Calculated properties

Ba₂Ag₂ZnO₂S₂ in I4/mmm
functional: r2SCAN
effective mass of electrons: 0.21 mₑ

SrSbAsO₆ in P312
functional: PBEsol
remark: without LO-TO splitting
highest Γ-point phonon frequency: 685 cm-1

CaBi2GeO6 in R3, on the lattice of CaBi2NbO6
functional: GW (G₀W₀@HSE06)
calculated smallest valence-to-conduction band gap at the same k-point: 3.993 eV
median optical transition energy: 7.319 eV

HfZrTi2Cu4Si8 in I4mm, +3% shear strain between [110] and [001]
functional: r2SCAN
density of electronic states g(E) within roughly 0.4 eV on either side of the Fermi level: 0.386 states/eV per atom
E(ε) − E(0): 4.806 meV atom⁻¹
shearing stress (τ): 3.562 GPa

AlNbO4 in P21212, -0.5% biaxial strain in the (100) plane
functional: vdW-DF-cx
cell volume per atom: 10.2 A^3/atom

Hg2MgSTe2 in I-4m2
functional: optPBE-vdW
lowest optical phonon frequency at Γ (imaginary shown as negative): 17.22 cm-1

FrK₂AgAu₂Sb₂ in C2/m
functional: r2SCAN
remark: doubtful
hole effective mass mh* harmonically averaged over directions: 0.422 mₑ

LaAgIn₅ in P4/mmm
functional: r2SCAN+SOC
density of electronic states g(E) within roughly 0.2 eV on either side of the Fermi level: 0.410 states/eV per atom

MnN in I4/mmm
functional: TM
density of electronic states g(E) within roughly 0.4 eV on either side of the Fermi level: 0.400 states/eV per atom
maximum local spin moment: 3.208 μB
lab value: MnN (θ, tetragonally distorted rocksalt, I4/mmm): ordered moment 3.3 μB (for Mn, 298 K, neutron powder diffraction)

Li₃CrO₃H₃ in R3
functional: MACE-MPA-0 (machine-learned potential)
cell volume per atom: 9.9 A^3/atom

Fe₃CoPdNi in P3m1
functional: EAM (force field)
lowest optical phonon frequency at Γ (imaginary shown as negative): 130.6 cm-1

N-Nb2O5 in C2/m, -1.2% biaxial strain in the (001) plane
functional: r2SCAN+rVV10
effective mass of electrons: 0.71 mₑ
lab value: Nb2O5 (α): electron mass 4 m_e (oxygen-deficient, n-type, Seebeck effect)

Pt₂IrNiSi₄ in Pm
functional: BLYP
formation energy per atom: -0.48 eV atom⁻¹

TaAu in P4/mmm
functional: LDA
formation energy per atom: -0.09 eV atom⁻¹

beta-GaSe, +2% uniaxial strain along [11-20], other dimensions held
functional: r2SCAN+D3(BJ)
calculated VBM–CBM gap: 1.22 eV
lab value: unstrained GaSe (P63/mmc): band gap 1.94 eV (photoconductivity onset)

Na₄SrAs₂ in R-3m
functional: mBEEF
effective mass of electrons: 0.14 mₑ

SrSi2-type BaSi₂, +1.5% biaxial strain in the (001) plane
functional: SevenNet-0 (machine-learned potential)
cell volume per atom: 25.8 A^3/atom
lab value: unstrained BaSi2 (P-3m1): volume 25.20 Å³/atom (diffraction)

InBi in P4/nmm, -2% uniaxial strain along [110]
functional: PBEsol
remark: doubtful: it relaxed to a cell whose proportions differ from the given one's by over 8%
density of electronic states g(E) within roughly 0.2 eV on either side of the Fermi level: 0.247 states/eV per atom
average electron speed at the Fermi level: 6.639 10⁵ m/s
E(ε) − E(0): 2.415 meV atom⁻¹
axial stress under uniaxial loading (tensile positive): -1.192 GPa

Ti2CoRuGe2 in Pmc21
functional: HSE06
formation energy per atom: -0.59 eV atom⁻¹

Pb₇STe₆ in C2/m
functional: BEEF-vdW
remark: doubtful: it includes the strain energy of another functional's geometry
formation energy per atom: -0.43 eV atom⁻¹

CaAgAs in P6₃mc
functional: PBEsol
cell volume per atom: 21.3 A^3/atom
lab value: CaAgAs (P-62m): volume 21.32 Å³/atom (diffraction)

MnCN2 in P63/mmc, on the lattice of CoCN2
functional: PBEsol
calculated VBM–CBM gap: 0.00 eV
lab value: unstrained MnCN2 (R-3m): band gap 3.4 eV (powder, 295 K, N K-edge X-ray emission and absorption)

TlCrF₆ in R-3, +1.5% biaxial strain in the (0001) plane, other dimensions held
functional: HSE06
maximum local spin moment: 2.565 μB

Ta₂MoAl₈Ni in P3m1
functional: EAM (force field)
cell volume per atom: 16.4 A^3/atom

TaMo₃ in Immm, +1% uniaxial strain along [001]
functional: EAM (force field)
cell volume per atom: 16.2 A^3/atom

AlBNP in C2/m, at 10 GPa
functional: HSE06
effective mass of electrons: 0.49 mₑ

ordered Sb₀.₅P₀.₅As₂Al₂ in Imm2, at 2 GPa
functional: r2SCAN
longest Sb–X distance (X = first-shell neighbor): 2.785 Å
volume strain εV: -2.791 %

Tl₂VSCl₅ in I4mm
functional: rMS-RPBEl
effective mass of electrons: 2.40 mₑ

K₃CeAs₂S₈ in P2₁/c
functional: HSEsol
calculated VBM–CBM gap: 2.44 eV

MgZn₂O₃ in P3m1, +2.4% uniaxial strain along [11-20]
functional: optB86b-vdW
calculated smallest valence-to-conduction band gap at the same k-point: 1.233 eV
lab value: MgZn2O3 (alloy, P63mc): band gap 3.99 eV (film, optical transmission)

Co₇Ge₃Si in P-6m2
functional: PBEsol
total magnetic moment per atom: 0.24 μB/atom

PtCu in Pmmn
functional: LDA
density of electronic states g(E) within roughly 0.2 eV on either side of the Fermi level: 0.529 states/eV per atom
average electron speed at the Fermi level: 5.510 10⁵ m/s